Calculated properties

Within r2SCAN, IrCo5Ag2 [Amm2] is found to have a V/N of 13.1 Å³ per atom. Within HSE06, the uranium germanide UGe2 [#65] is found to have a calculated bandgap energy of 0.00 eV. Experiment gives it a band gap of 0 eV (a metal, no gap). the tungsten germanide WGe2 [#180] was studied in SCAN, where its mean density of states in a window of roughly ±0.2 eV centred on EF equals 0.175 states/eV per atom. Within PBEsol, oldhamite (CaS) is found to have a V/N of 22.5 Å³ per atom. When it is measured, the volume is 23.03 Å³/atom (diffraction). Within PBEsol, Nb4Pt2In5 [P2/m] is found to have a mean density of states in a window of roughly ±0.4 eV centred on EF of 0.549 states/eV per atom. Cd2Mg2Se3Te [#156] was studied in PET-MAD-S 1.6 (machine-learned potential), where its V/N equals 29.2 Å³ per atom. HfPbO4 [Cmmm] was studied in PBEsol, where its V/N equals 13.2 Å³ per atom. Within HSE06, NbPt4SSe9 [#156] is found to have a mean density of states in a window of roughly ±0.4 eV centred on EF of 0.138 states/eV per atom. C3H6CrN2O6 [#11] (at 1 GPa) was studied in r²SCAN+rVV10, where its V/N equals 9.4 Å³ per atom. Cd7BeS6Se2 [#156] was studied in r2SCAN, where its harmonic average of the effective mass of holes over crystal directions equals 0.474 m_0. the indium tantalum niobium oxide In2TaNbO8 [#3] was studied in OFR2, where its calculated bandgap energy equals 3.45 eV. Tl2NaSbO4 [#82] was studied in PBEsol (remark: doubtful), where its harmonic average of the effective mass of holes over crystal directions equals 4.749 m_0.